DFT results

Ca₂SbCl (R3̄m) by HSE06 -> computed smallest valence-to-conduction band separation at the same k-point 1.43 eV
potassium hexabromohafnate (K₂HfBr₆) (Fm3̄m) by HSE06 -> computed smallest valence-to-conduction band separation at the same k-point 4.21 eV
ZrRb₂Br₆ (Fm3̄m) by HSE06 -> computed smallest valence-to-conduction band separation at the same k-point 3.77 eV
chalcopyrite CuAlSe2 (I-42d) by HSE06 -> computed smallest valence-to-conduction band separation at the same k-point 2.28 eV [experiment: band gap = 2.67 eV (direct)]
Ag2SiS3 (Cmc21) by HSE06 -> computed smallest valence-to-conduction band separation at the same k-point 2.85 eV, calculated density 4.34 g cm⁻³ [experiment: Ag2SiS3 (monoclinic, P21/c): density = 4.3988 g/cm³ (calculated from X-ray cell)]
BiSr₂I (R3̄m) by HSE06 -> computed smallest valence-to-conduction band separation at the same k-point 1.58 eV
cesium hexachlorozirconate (Cs₂ZrCl₆) (Fm3̄m) by HSE06 -> computed smallest valence-to-conduction band separation at the same k-point 4.97 eV [experiment: Cs2ZrCl6 (Fm-3m): optical gap = 4.77 eV (nanostructure, UV-visible absorption onset)]